MgGa2GeN4 (space group I-42m), -1% uniaxial strain along [001] by r²SCAN -> calculated direct gap E_g,dir 2.601 eV
CdCo2P2 (space group I4/mmm, tetragonal) by SevenNet-l3i5 (machine-learned potential) -> elastic stiffness coefficient c44 21.99 GPa, polycrystalline Poisson's ratio ν (Hill average) 0.392, longitudinal wave velocity of the polycrystalline aggregate 5.161 km/s, polycrystalline transverse sound velocity 2.177 km/s, Debye temperature from elastic constants 308.8 K
Ag2InLaSi (space group I4mm, tetragonal) by GGA-PBEsol -> volume 21 A^3/atom
TlV2 (space group I4/mmm, tetragonal), constrained to the Nb2Tl lattice by MACE-MPA-0 (machine-learned potential) -> lowest zone-center optical phonon frequency (negative if imaginary) 68.15 cm^-1
N2PRb (space group Fd-3m, cubic) by HSE (remark: without LO-TO splitting) -> maximum zone-center phonon frequency (no LO-TO splitting) 1302 cm^-1
CdMn2Si (space group P4/mmm, tetragonal) by optPBE-vdW -> volume 14 A^3/atom
AuMoTa (space group Cmmm, orthorhombic) by PET-OMat-S (machine-learned potential) -> G_VRH 58.88 GPa, Hill-averaged Young's modulus 161.0 GPa, max. Γ phonon freq. (computed cell) 214.8 cm^-1, polycrystalline Poisson's ratio ν (Hill average) 0.367, longitudinal wave velocity of the polycrystalline aggregate 4.262 km/s, polycrystalline transverse sound velocity 1.953 km/s
seifertite (SiO2) (space group Pbcn) by r²SCAN -> density 4.346 g/cm³, mean nearest-neighbor separation 1.763 Å, cell length a 4.072 Å, b-axis length 5.030 Å, unit-cell parameter c 4.483 Å, average of the 7 shortest interatomic distances from the Si site 1.915 Å; vs measured: density = 4.3 g/cm³ (seifertite), a = 4.099, b = 5.018, c = 4.547 Å (powder, on the paper's own axes)
C2N3Ta2V3 (space group P-6m2, hexagonal) by GGA-PBEsol -> volume 10 A^3/atom
scandium triiodide (space group R-3, rhombohedral), +1.5% biaxial strain parallel to (0001) by rVV10 -> energy relative to the unstrained structure 2.181 meV per atom, mean biaxial stress (tension positive) 0.595 GPa
HfO8Sn3 (space group Pm, monoclinic) by GGA-PBEsol -> ε_s 10
CsCl-type iron monosilicide by PET-MAD-S 1.6 (machine-learned potential) (remark: without LO-TO splitting) -> maximum zone-center phonon frequency (no LO-TO splitting) 347 cm^-1; vs measured: FeSi (cubic B20, P213): highest zone-centre phonon = 436 cm⁻¹ (Raman scattering)
CrH5K2 (space group P4/mmm, tetragonal) by r²SCAN+SOC (remark: not the ground state) -> net spin moment 0.4 μ_B/atom
BiIn2S2Sb (space group Cm, monoclinic), uniaxial strain ∥ [010]: -2% by r²SCAN+D3(BJ) (remark: without LO-TO splitting) -> maximum zone-center phonon frequency (no LO-TO splitting) 280 cm^-1
Mg2HgSTe2 (space group Imm2) by r²SCAN -> lowest zone-center optical phonon frequency (negative if imaginary) 22.68 cm^-1
CdMg2Zn2Se5 (space group R3m) by HSE -> electron effective mass 0.15 m_e
indium gallium zinc oxide (space group R3m, rhombohedral), +1% biaxial strain parallel to (10-10) by GGA-PBEsol -> energy relative to the unstrained structure 1.383 meV per atom, mean biaxial stress (tension positive) 2.345 GPa
Na2LaScSeS3 (space group Pm) by r²SCAN -> volume 24 A^3/atom
CdN2Si (space group R-3m, rhombohedral), constrained to the CdCN2 lattice by GGA-PBEsol -> N(E) within ~0.2 eV of E_F 0.171 states/eV per atom, average v_F 3.133 10⁵ m/s
MgPtSbZn (space group F-43m, cubic), constrained to the LiMgPtSb lattice by r²SCAN -> mean nearest-neighbor separation 2.806 Å, average of the 8 shortest interatomic distances from the Zn site 2.806 Å
monoclinic magnesium tungsten oxide, +2% biaxial strain parallel to (001) by r²SCAN (remark: without LO-TO splitting) -> maximum zone-center phonon frequency (no LO-TO splitting) 904 cm^-1; vs measured: unstrained MgWO4 (wolframite, P2/c): highest zone-centre phonon = 916.8 cm⁻¹ (single crystal, Raman scattering)
ordered BiSeI0.5Br0.5 (space group Pm, monoclinic), uniaxial strain ∥ [001]: +1.6% by rVV10 -> lowest zone-center optical phonon frequency (negative if imaginary) 37.34 cm^-1
AlCs2H6Na (space group Fm-3m, cubic) by GGA-PBEsol -> formation energy per atom -0.3 eV atom⁻¹
half-Heusler titanium cobalt antimonide (space group F-43m, cubic), uniaxial strain ∥ [110]: -3% by GGA-PBEsol -> energy relative to the unstrained structure 9.532 meV per atom, tension-positive uniaxial stress -6.150 GPa